| crystal | space group | case | lab value | method | remark | cell volume per atom [A^3/atom] |
|---|---|---|---|---|---|---|
| beta-CsCl | - | - | volume = 43.24 Å³/atom (diffraction) | revPBE+D3 | - | 45.8 |
| Mo2CuAl5 | P4/mmm | - | - | EAM (force field) | - | 16.4 |
| SrCaF₄ | Imma | - | - | DFT (PBEsol) | - | 14.6 |
| MnCuAg₂ | P4/mmm | - | - | DFT (PBE) | not the ground state | 15.8 |
| Ta₂MoHg | Fm3̄m | - | - | DFT (PBE) | - | 18.1 |
| rutile WO₂ | P4₂/mnm | - | WO2 (P21/c): volume = 11.09 Å³/atom (diffraction) | LDA+U | - | 10.8 |
| Ta₄CrGe₂Si | I4/mcm | - | - | DFT (PBE) | - | 15.7 |
| Ta2NbCo9 | P-3m1 | -1.5% uniaxial strain along [11-20] | - | PET-OMat-S (machine-learned potential) | - | 12.0 |
| Ba₂SbVO₆ | Pm | - | - | MACE-MPA-0 (machine-learned potential) | - | 18.8 |
| HfZrC₂ | R3̄m | - | - | optB88-vdW | - | 12.8 |
| Ag₂CaO₂ | C2/c | - | - | revPBE | - | 19.2 |
| Mn₂P₂O₇ | P2₁/c | +1.6% biaxial strain in the (001) plane | unstrained Mn2P2O7 (C2/m): volume = 11.45 Å³/atom (diffraction) | MACE-MPA-0 (machine-learned potential) | not the ground state | 12.1 |